Simulation summary

AgGaTe2 (silver gallium telluride) [I-42d]; r²SCAN, Reuss's bound at 300 K; bulk modulus (Reuss bound) at room temperature calculated with r²SCAN 44.5 GPa [lab value: bulk modulus 41.2 GPa (by x-ray diffraction under pressure, on a powder)]
Nb6PdPt [Pm-3]; GGA-PBEsol; E_form -0.3 eV/atom
Fe3Ni4Al [I4/mmm]; r²SCAN; incompressibility 186 GPa
SrAl2As2O7 [R32]; diffusion Monte Carlo on cohesion (with LDA's fixed nodes); cohesive energy E_coh from diffusion quantum Monte Carlo 5.41 eV/atom
Mg3TeSe2 [Cc], (010) surface; r²SCAN+rVV10; E_surf 0.5 J/m2
Ni2Mn3O8 [C2/m]; derived from the RPA on the spins' coupling (on r²SCAN+U's orbitals); RPA energy of the ferromagnetic state relative to the most stable antiparallel order 70 meV per magnetic atom
CeTiGe [I4/mmm]; r²SCAN; atomic volume 23 Å³ per atom
Ni7(TeO3)6Cl2 [R-3]; the RPA on the spins' coupling (on r²SCAN+U's orbitals) (remark: too small to rank the orders); E_AFM − E_FM (RPA) -2 meV per magnetic atom
Ca2GaSbS5 [Pnma]; r²SCAN+rVV10; E_form -1.3 eV/atom
K2SrF4 [Pbam]; r²SCAN; E_form -3.4 eV/atom
Sc2OsAu [Fm-3m], (111) surface; r²SCAN; work function φ 3.6 eV
PbCrO(BO3) [Pnma]; r²SCAN+U; maximum local magnetic moment 2.40 μB; saturation magnetic polarisation J_s 0.00 T; energy by which FM order is favored over the best competing order -1 meV per magnetic atom
LiAg2Cl3 [P-3m1]; r²SCAN; volumetric mass density 4.56 g/cc; E_compound − E_competing phases 15 meV atom⁻¹; E_coh per atom 2.97 eV/atom
AgPbF6(100) slab [P-1]; r²SCAN; VBM depth below vacuum 8.9 eV
Al5P3Se3 [Pmm2]; r²SCAN+rVV10; E_form -0.8 eV/atom
Al2Si2O7 [C2/c]; DD-RSH-CAM; computed DD-RSH-CAM direct–fundamental gap difference E_g,dir − E_g 0.00 eV